Ba3Er4O9 (space group R3, rhombohedral) by DFT-PBE => mean atomic volume 16.9 A^3/atom [lab value: volume = 16.76 Å³/atom (diffraction)]